Calculated properties

monoclinic ordered MnCo4Al2.5In0.5 (space group P2/m) | r2SCAN meta-GGA | volume 11.9 A^3/atom
monoclinic In4Ga2Sb5P (space group C2) | HSE06 hybrid DFT | volume 25.4 A^3/atom
Ag5ZnP (space group P4/mmm) | HSE12s | volume 18.0 A^3/atom
triclinic Rh2MnSe6 (space group P-1) | GGA-PBEsol | volume 18.3 A^3/atom
orthorhombic Cu4Sn3Bi (space group Pmm2) | r2SCAN meta-GGA | volume 19.4 A^3/atom
orthorhombic YZn4In (space group Cmmm) | r2SCAN meta-GGA | volume 18.3 A^3/atom
rhombohedral ordered In0.75Al0.25P (space group R-3m) | GGA-PBEsol | volume 19.2 A^3/atom
monoclinic CdIn2SnAsP3 (space group Cm) | GGA-PBEsol | volume 25.9 A^3/atom
orthorhombic TiPt5Au3 (space group Imm2) | HSE06 hybrid DFT | volume 15.8 A^3/atom
GdZnSn2 (space group P4/nmm) | MACE-MPA-0 (machine-learned potential) | volume 23.9 A^3/atom
tetragonal LiSrSb (space group P4/nmm) | GGA-PBEsol | volume 26.9 A^3/atom; vs measured: LiSrSb (Pnma): volume 27.29 Å³/atom (diffraction)
tetragonal TiNbAu (space group P4/nmm) | PET-MAD-S 1.6 (machine-learned potential) | volume 17.3 A^3/atom